Computed values

formula	space group	system	functional	remark	volume per atom [Å³/atom]	measured
CuNiCo	P3m1	-	LDA	-	10.3	-
CsClF6	R-3	-	r2SCAN	-	16.9	-
NiRh8	I4/mmm	-	SevenNet-l3i5 (machine-learned potential)	-	13.9	-
PtCo3Al4	P4/mmm	-	MS-B86bl	-	12.1	-
Sb2Si3S9	P63/m	-2% biaxial strain in the (0001) plane	PET-MAD-S 1.6+D3(BJ) (machine-learned potential)	-	25.3	-
Ga3Al3N5Sb	Pmm2	-	SevenNet-0 (machine-learned potential)	-	13.9	-
NbVS2Se2	P-3m1	-	rev-vdW-DF2	-	19.3	-
Ir2Fe	P21/m	-	PET-OMat-S (machine-learned potential)	-	13.2	-
AlNi4U	F-43m	(001) plane strained biaxially by +3%	BEEF-vdW	-	14.1	-
Ni2CuPt12	I4/m	-	SevenNet-0 (machine-learned potential)	-	14.9	-
Sb2RuFeO6	Cm	-	MACE-MPA-0 (machine-learned potential)	doubtful: it relaxed to a cell whose proportions differ from the given one's by over 8%	14.6	-
GaCu8Ge2	Immm	-	HSE06	-	13.2	-
SnGeCSi5	P222	+1.5% uniaxial strain along [001]	PBEsol	-	19.0	-
Li3PO4	Pnma	+3% biaxial strain in the (010) plane	PBEsol	-	10.2	unstrained Li3PO4 (Pnma): volume 9.85 Å³/atom (diffraction)
MoW2Ge6	C222	-	PET-OMAD-S (machine-learned potential)	-	14.9	-
Zr2HfN	Cmc21	(010) plane strained biaxially by -4.5%	r2SCAN	-	16.9	-
CoPt2Si	Fmmm	-	r2SCAN	-	13.4	-
Li2Au2La	I4/mmm	(001) plane strained biaxially by +0.8%	PBEsol	-	20.7	-
Al3Co2	P-3m1	-	r2SCAN	-	13.3	-
InTlSe	C2/m	-	r2SCAN	-	30.5	-
RuSc6Te2	P-62m	ε_[1-100] = -0.75%, uniaxial	r2SCAN	-	22.3	-
MgCu2-type Al2Er	-	-	MACE-MPA-0 (machine-learned potential)	-	20.0	-
C2H4N2S2	P21/c	P = 3 GPa	vdW-DF2	-	11.3	-
Hg3Se2Te	P31m	-	PET-OMAD-S (machine-learned potential)	-	30.7	-
Mo2W3	Fmmm	ε_[001] = -1.5%, uniaxial	SevenNet-l3i5 (machine-learned potential)	-	16.0	-
Cu3IrY2	R-3m	-	HSE06	-	17.2	-
WTaN2	P-3m1	-	r2SCAN	-	10.4	-
Cd4SrBaO6	C2/m	-	PET-OMat-S (machine-learned potential)	-	15.5	-
body-centered cubic Sn	-	P = 1.5 GPa	PBEsol	-	25.2	Sn (I41/amd) at ambient pressure: volume 27.06 Å³/atom (298 K, diffraction)
SiS3	P21/m	P = 1.5 GPa	r²SCAN+rVV10	-	17.5	-
SnTl2Cl6	Fm-3m	(001) plane strained biaxially by -0.75%	LDA	-	24.7	unstrained SnTl2Cl6 (Fm-3m): volume 27.53 Å³/atom (diffraction)
PdCsC2N2Br	I4/mmm	P = 4 GPa	LDA	-	20.7	-